DFT results

## trigonal K3ErV2O8
HSE06 results
calculated band gap: 5.0 eV

## LaZnPb [P6_3mc]
HSE06 results
calculated band gap: 0.0 eV

## ScMnSi [Pnma]
r2SCAN results
calculated band gap: 0.0 eV

## C12F8N4S2 [C2/m]
HISS+SOC results
calculated band gap: 1.3 eV

## Pb2CdSnS4 [P4mm]
WC results
calculated band gap: 0.0 eV

## Lu2AsTe [P3m1]
HSE06 results
calculated band gap: 0.0 eV

## Bi2GaSbTe6 [Pm], Pm order with 30% unlike pairs
LDA results
remark: doubtful: the cells may differ in a second way, such as a distortion that only some of them made, so their differences needn't come from the stated change
calculated band gap: 0.0 eV

## In7GaTe3Se5 [P3m1]
PBEsol0 results
calculated band gap: 1.2 eV

## CuGa4AlTe8 [P-42m], +3% uniaxial strain along [001], other dimensions held
HSE06 results
calculated band gap: 1.0 eV

## ZrMn2Cu3 [P4/mmm]
r2SCAN results
calculated band gap: 0.0 eV

## ordered Mg0.25Zn0.75S0.75Te0.25 [P3m1]
B1WC results
calculated band gap: 1.3 eV

## SrNiO3 [P6_3mc], -1.5% biaxial strain in the (11-20) plane
TASK results
calculated band gap: 1.8 eV

## YRu2Zn3 [P6/mmm]
HSE06 results
calculated band gap: 0.0 eV

## C6H9N3S2 [P21]
AK13 results
calculated band gap: 2.2 eV

## ordered Cs0.5Rb0.5CdSb0.5As0.5 [Amm2]
HSE06 results
calculated band gap: 0.5 eV

## Sc6In2N [Fm-3m], -1.5% biaxial strain in the (111) plane
LDA results
calculated band gap: 0.0 eV

## ZrNI, sheet
HSE06 results
calculated band gap: 2.9 eV

## MoP [P-6m2]
PBEsol+SOC results
calculated band gap: 0.0 eV
experimental value: band gap = 0 eV (a metal, no gap)

## WMo2Se4Te2 [P3m1]
HSE06 results
calculated band gap: 0.9 eV

## MgLa3Ru [Pm-3m], on the lattice of MgLa3Fe
PBEsol+DMFT results
calculated band gap: 0.0 eV

## Nb4Au3 [P6/mmm]
PBEsol results
calculated band gap: 0.0 eV

## Lu2C [P-3m1], on the lattice of Sc2C
HSE06 results
calculated band gap: 0.0 eV

## CoNi2Cu3Al6 [Pm]
r²SCAN+rVV10 results
calculated band gap: 0.0 eV

## CdSc2O4 [P-42m]
HSE06 results
calculated band gap: 4.2 eV

## ordered CdTe0.75Se0.25 [P-43m], -1.6% biaxial strain in the (001) plane
B3LYP results
calculated band gap: 1.7 eV

## Hg2MgSTe2 [I-4m2], +0.5% biaxial strain in the (110) plane
B3PW91 results
calculated band gap: 1.3 eV

## SrAg2C2O6 [P-3]
MGGAC results
calculated band gap: 2.9 eV

## Hf3AlN [Cmcm]
r²SCAN+SOC results
calculated band gap: 0.0 eV

## C2H6Cl2SO [P2_1]
HSEsol results
calculated band gap: 3.8 eV

## Au7Ag2In2 [C2/m]
WC results
calculated band gap: 0.0 eV

## InAsF6 [R-3]
DSH results
calculated band gap: 7.1 eV

## In4AlN4Sb [R3m], +2% biaxial strain in the (0001) plane, other dimensions held
PBEsol results
calculated band gap: 0.0 eV